How well do first-principles methods describe delafossite RhPdO2?

### Lattice constant c
| source | value | notes |
|---|---|---|
| DFT-r2SCAN | 18.09 Å | calculated |
| measured | 18.083 Å | powder X-ray diffraction |
| measured | 18.096 Å | 295 K, powder X-ray diffraction |

### Band gap
| source | value | notes |
|---|---|---|
| WC | 0.00 eV | calculated |
| r²SCAN+rVV10 | 0.00 eV | calculated |
| optB88-vdW | 0.00 eV | calculated |
| revTPSS | 0.00 eV | calculated |
| WC+SOC | 0.00 eV | calculated |
| DFT-r2SCAN | 0.00 eV | calculated |
| HISS+SOC | 0.00 eV | calculated |
| HISS | 0.00 eV | calculated |
| DFT-PBEsol | 0.00 eV | calculated |
| AM05 | 0.00 eV | calculated |
| r²SCAN-L | 0.00 eV | calculated |
| mBEEF | 0.00 eV | calculated |
| DFT-PBE | 0.00 eV | calculated |
| DFT-HSE06 | 0.00 eV | calculated |
| measured | 0 eV | metallic, no gap |

### Lattice constant a
| source | value | notes |
|---|---|---|
| DFT-r2SCAN | 3.036 Å | calculated |
| measured | 3.021 Å | powder X-ray diffraction |
| measured | 3.025 Å | single crystal, 295 K, single-crystal X-ray diffraction |